First-principles data

We ran GFN1-xTB (tight binding) on B1 AgBr (under an applied pressure of 2 GPa) and found that its average volume per atom is 24 Å^3/atom. Measurements on AgBr (Fm-3m) at ambient pressure find a volume of 24.07 Å³/atom (diffraction).
When rock-salt ZrN [Fm-3m] is calculated with AM05, the incompressibility is 270 GPa. Experimentally, it has a bulk modulus of 249 GPa (cubic rocksalt).